First-principles data

| Formula | Space group | Case | Functional | Result | measured |
|---|---|---|---|---|---|
| NiAs-type NiTe | - | -1% biaxial strain in the (0001) plane | SevenNet-l3i5 (machine-learned potential) | cell volume per atom 18.3 Å3/atom | unstrained NiTe (P63/mmc): volume 18.45 Å³/atom (diffraction) |
| HfSn2Se6 | - | two-dimensional crystal | PW91 | CBM depth below vacuum 5.53 eV | - |
| wurtzite CdTe | P6_3mc | +2% biaxial strain in the (11-20) plane, other dimensions held | PBE0 | theoretical band gap 1.93 eV | CdTe (P63mc): band gap 1.47 eV (film, UV-Vis absorption) |
| rhombohedral Mg2SnGeO6 | R3 | - | SevenNet-l3i5+D3(BJ) (machine-learned potential) | E_form -2.17 eV atom⁻¹ | - |
| cubic AgMgAuSn | F-43m | at 4.5 GPa | PBE | cell volume per atom 19.1 Å3/atom | - |
| In2GaP3 | I-4m2 | - | PBEsol | Debye temperature from elastic wave velocities 327.9 K | - |
| MgZnO2 | P3m1 | - | HSE06@PBE | theoretical band gap 3.58 eV | Mg0.5Zn0.5O (alloy): band gap 4.5 eV (film, metastable solid solution) |
| tetragonal AgGaS2 | - | +1% biaxial strain in the (001) plane | PET-OMAD-S (machine-learned potential) | cell volume per atom 21.1 Å3/atom | unstrained AgGaS2 (I-42d): volume 21.15 Å³/atom (diffraction) |
| gamma-WO3 | - | -0.8% uniaxial strain along [100] | PBE | energy relative to the unstrained structure 0.300 meV per atom; axial stress under uniaxial loading (tensile positive) -0.646 GPa | - |
| rhombohedral Ta2CrC2 | R-3m | spins alternating (0001) planes | PBEsol | mass density 12.55 g cm⁻³; mean nearest-neighbour distance 2.114 Å | - |
| SrCaZr2O6 | P4/mmm | - | rigid-ion Morse (force field) | C44 65.51 GPa; Poisson's ratio ν_H in the Hill approximation 0.272; aggregate compressional wave velocity V_P 8.148 km/s; polycrystalline shear wave velocity 4.559 km/s; Debye temperature from elastic wave velocities 623.8 K | - |
| CaPd2 | Fd-3m | on the lattice of CaAl2 | PBEsol | mean density of states in a window of roughly ±0.2 eV centred on E_F 0.592 states/eV per atom | - |